CdIn2HfO4 (P-3m1) | LDA (VWN) (remark: doubtful) | total DOS at the Fermi energy 0.228 states/eV per atom
cubic Laves phase ZrV$_2$, (001)-plane biaxial strain: -1.2% | AM05 | density of states within about 0.2 eV of the Fermi energy 1.912 states/eV per atom | strain energy per atom 1.273 meV per atom | avg. in-plane stress (+ = tension) -0.948 GPa
C11b tungsten disilicide, uniaxially strained by +2% along [001] | DFT (PBEsol) | min. optical phonon freq. at Γ (imag. as negative) 262.2 1/cm
orthorhombic ordered Ga$_{0.25}$Al$_{0.75}$Sb (Pmm2, orthorhombic) | DFT (r2SCAN) | formation energy 0.1 eV per atom
orthorhombic In$_2$Al$_2$P$_3$Sb (Amm2, orthorhombic), Imm2 ordered phase | PW91 (remark: doubtful: it includes the strain energy of another functional's geometry) | ΔE relative to the Cmm2 configuration 8.499 meV per atom
tetragonal Y$_2$NiAlO$_6$ (P4/mmm, tetragonal), under an applied pressure of 4.5 GPa | DFT (PBE) (remark: doubtful) | largest local spin magnetic moment μ$_{spin}$ 0.326 Bohr magnetons
rutile germanium dioxide, (110)-plane biaxial strain: +2.25% | GW (G0W0 from PBE) | theoretical direct band gap 2.247 eV [measured: unstrained GeO2 (rutile, P42/mnm): band gap = 4.68 eV (10 K, optical absorption)]
Mn2ReCSn (P4/mmm), +1% biaxial strain in the (001) plane | MACE-MPA-0 (machine-learned potential) | atomic volume 13 Å³ per atom
CSi11 (P3m1) | DFT (PBEsol) | elastic constant C$_{44}$ 56.50 GPa
trigonal Ge$_2$As$_2$Te$_5$ (P$\bar{3}$m1, trigonal), uniaxially strained by -1.5% along [11$\bar{2}$0] | HSE06@PBE (remark: doubtful: the k-points may have missed a band edge, or a crossing of bands) | theoretical band gap 0.5 eV
monoclinic K$_2$V$_2$O$_3$F$_2$ (C2/m, monoclinic) | DFT (r2SCAN) | largest local spin magnetic moment μ$_{spin}$ 1.750 Bohr magnetons
Sc3YIn2Ga3As9 (P31m) | MACE-MPA-0 (machine-learned potential) | formation energy -0.5 eV per atom